DFT results

ordered Hf$_{0.5}$Zr$_{0.5}$SiO$_4$ [I-4m2] by optB88-vdW → mean atomic volume 10.9 Å³/atom
rock-salt ZnS by GGA-PBEsol → mean atomic volume 16.2 Å³/atom; vs experiment: ZnS (4-layer polytype, P63mc): volume = 19.81 Å³/atom (diffraction)